DFT results

compound	symmetry	method	mean atomic volume [Å³ per atom]	observed
orthorhombic Al2MgO4	Pnma, no. 62	r²SCAN	10	Al2MgO4 (Fd-3m): volume = 9.42 Å³/atom (diffraction)
CsCuScF6	Imma	r2SCAN+U	17	-
AgW(PO4)2	C2/m	r2SCAN+U	14	-
triclinic Fe2O24P6SnTi3	P1, no. 1	r2SCAN+U	12	-
monoclinic Br4Ca4Si	C2/m, no. 12	r2SCAN+rVV10	30	-
HfTiCo2Ir2Ga2	P-4m2	r²SCAN	14	-
monoclinic Ac2IrMgO6	P2_1/c, no. 14	r²SCAN	13	-
monoclinic CrFe5	C2/m, no. 12	r²SCAN	12	-
cubic F6PdZr	Fm-3m, no. 225	r²SCAN	18	-
triclinic C14H14ClN3O	P-1, no. 2	r2SCAN+rVV10	10	-
monoclinic LiO8V3Zn2	C2/c, no. 15	r2SCAN+U	10	-
monoclinic Li2N4PuSr2	C2/m, no. 12	r²SCAN	13	-